Mg2ZnO3 (Immm) (+1.5% biaxial strain in the (001) plane) was studied in CHGNet 0.3.0+D3(BJ) (machine-learned potential), where its volume equals 9.7 Å³/atom.
Within optB88-vdW, WMoO₅ (I4mm, tetragonal) (under 5 GPa) is found to have a volume of 17.3 Å³/atom.
Within GGA-PBE, zincblende zinc(II) sulfide is found to have a volume of 20.2 Å³/atom. As measured, it has a volume of 19.78 Å³/atom (diffraction).
ThFe₄Al₈ (I4/mmm, tetragonal) (-0.75% [110] uniaxial strain) was studied in GGA-PBEsol, where its volume equals 14.5 Å³/atom.
Within r²SCAN, Ba₂PbSnO₆ (P4/mmm, tetragonal) is found to have a volume of 15.0 Å³/atom.
Within MACE-MPA-0 (machine-learned potential), Hf2P (P-62m) (-3% biaxial strain in the (0001) plane) is found to have a volume of 17.3 Å³/atom.
Within PET-MAD-S 1.6 (machine-learned potential), Cu₂GaBS₄ (I-4, tetragonal) is found to have a volume of 16.3 Å³/atom.
Within GGA-PBE, In₄AlP₂As₃ (R3m, rhombohedral) is found to have a volume of 27.1 Å³/atom.